DFT results

C3Mo2W (space group P4/mmm, No. 123) | r2SCAN | density ρ 9.23 g/cc | decomposition energy ΔEd (compound minus competing phases) 872 meV per atom | cohesive energy (E_coh) 6.30 eV atom⁻¹ | density of states at the Fermi level 0.65 per eV per atom
In2LiPt (space group Fm-3m, No. 225), H(i) defect | r2SCAN+rVV10 | binding energy of a single interstitial H atom -0.91 eV | effective volume of one added hydrogen atom 7.6 Å3 | net cell magnetic moment change ΔM for one added H atom 0.00 Bohr magnetons
BiClHgO2 (space group P2_1/m, No. 11) | HSE06 | calculated direct band gap 3.26 eV
La3O7V2 (space group C2/m, No. 12) | r2SCAN | cell volume per atom 13.1 A^3/atom
B4C4Li2Mg (space group C2/m, No. 12) | r2SCAN+rVV10 | cell volume per atom 8.4 A^3/atom
HfPt5Be (space group P4/mmm), (112) surface | r2SCAN | surface energy 2.07 J/m^2
KTe3YZn (space group Cmcm, No. 63), neutral Va(Te) defect | r2SCAN+rVV10 | vacancy-induced change in total magnetic moment 0.00 Bohr magnetons
Hf2LuN3O (space group Cmcm, No. 63) | r2SCAN | bulk modulus K 221 GPa
VMnCoIr5 (space group P4/mmm) | r2SCAN | cell volume per atom 13.6 A^3/atom
ordered Cs2LiGa0.75Al0.25As2 (space group C2, No. 5) | HSE06+D3 | E_f -0.73 eV atom⁻¹
Sr7Cu16ZnO24 (space group P1) | r2SCAN+U | E_f -1.49 eV atom⁻¹
half-Heusler GeIrNb | HSE06 | calculated direct band gap 1.95 eV | calculated band gap including spin-orbit coupling 1.26 eV | density ρ 11.21 g/cc | decomposition energy ΔEd (compound minus competing phases) -190 meV per atom
Bi5Cl5Mo2O11 (space group P-1, No. 2) | r2SCAN+D4 | cell volume per atom 17.0 A^3/atom
ordered Cd0.2Zn0.8S (space group I-4, No. 82) | HSE06 | calculated band gap 3.09 eV; vs measured: Cd0.2Zn0.8S (alloy, F-43m): band gap = 3.25 eV (film, 190 nm, optical absorption)
ordered Sn0.7Ge0.3O2 (space group P2/c, No. 13) | HSE06 | calculated direct band gap 3.30 eV | calculated band gap including spin-orbit coupling 3.30 eV
NaTaPd6 (space group Pmmn) | r2SCAN | density ρ 11.23 g/cc | decomposition energy ΔEd (compound minus competing phases) 70 meV per atom | cohesive energy (E_coh) 4.48 eV atom⁻¹ | density of states at the Fermi level 0.62 per eV per atom
As23MoSe24Te12 (space group P1, No. 1) | r2SCAN+rVV10 | shear modulus μ 19 GPa | modulus of elasticity 45 GPa
MnO6ScSm2 (space group P2_1/c, No. 14) | r2SCAN+U (remark: 4f moments left out) | total magnetic moment per atom 0.00 Bohr magnetons per atom
KMoO3(OH) (space group P212121) | r2SCAN | total magnetic moment per atom 0.00 Bohr magnetons per atom
CsCu7(0001) (space group P-3m1, No. 164) | r2SCAN+rVV10 | work function 2.04 eV
As3In4RbTe2(001) (space group P-4m2, No. 115) | r2SCAN | IP 2.23 eV
ordered Mg0.2Zn0.8O (space group P4_2/m, No. 84) | r2SCAN+rVV10 | density ρ 4.96 g/cc | decomposition energy ΔEd (compound minus competing phases) 62 meV per atom | cohesive energy (E_coh) 4.14 eV atom⁻¹
Ag24Al6F48GdIn (space group P-1, No. 2) | r2SCAN | bulk modulus K 65 GPa
Mg4O9Sb2 (space group P-3c1, No. 165) | HSE06 | E_f -2.21 eV atom⁻¹
La2N4ThY (space group Imma, No. 74) | r2SCAN | shear modulus μ 86 GPa | modulus of elasticity 216 GPa
Ag2S3Ti (space group Cmce, No. 64), Cl(S) defect | derived from HSE06, and from a hydrogen-like model (on r2SCAN+rVV10's band mass), and from the study of a defect (r2SCAN+rVV10, against HSE06's band edges) | ionised-donor formation energy ΔEf at the CB minimum 0.71 eV
KMo4O6(100) (space group P4/mbm, No. 127) | PBEsol | surface energy 0.92 J/m^2
I2O2Sn3 (space group Pnma, No. 62) | r2SCAN+rVV10 | density ρ 5.66 g/cc | decomposition energy ΔEd (compound minus competing phases) 50 meV per atom | cohesive energy (E_coh) 3.73 eV atom⁻¹
CsScZr2N4 (space group P63/mmc) | r2SCAN+rVV10 | total magnetic moment per atom 0.00 Bohr magnetons per atom
Al16Cu12NaO48Th2Tl (space group Fm-3, No. 202), temperature: 1600 | PET-MAD | spread in axial thermal expansivity (largest minus smallest) from 300 to 1600 K, by molecular dynamics with a foundation-model potential 0.0 10⁻⁶/K
AgAsSr (space group P6_3/mmc, No. 194) | r2SCANh | total magnetic moment per atom 0.00 Bohr magnetons per atom
CMgO3(100) (space group Cmcm, No. 63) | r2SCAN+rVV10 (remark: about 0.7 eV more on a face of like energy) | ionization potential (semilocal DFT) 6.39 eV | electron affinity (semilocal DFT) 1.39 eV